Computed values

| formula | space group | case | functional | volume per atom [Å³/atom] | measured |
|---|---|---|---|---|---|
| Sc4ZnAs4S | R3m, rhombohedral | - | PBEsol | 26 | - |
| Cr4Mo2NbZrC4 | I4mm, tetragonal | at p = 7.5 GPa | HISS | 11 | - |
| ZnCa3O | Pm-3m, cubic | +1% equibiaxial strain in (110) | r²SCAN | 22 | - |
| FeCaOTe | Cmcm, orthorhombic | - | HSE06 | 21 | - |
| ZnKRbTe | F-43m, cubic | - | r²SCAN | 37 | - |
| CuPdHf | I4mm, tetragonal | - | HISS | 16 | - |
| Nb4GaS8 | F-43m | at 2 GPa | GFN1-xTB (tight binding) | 17 | Nb4GaS8 (F-43m) at ambient pressure: volume = 19.15 Å³/atom (50 K, diffraction) |
| Cu3AsSe4 | P-43m, cubic | - | LDA | 20 | - |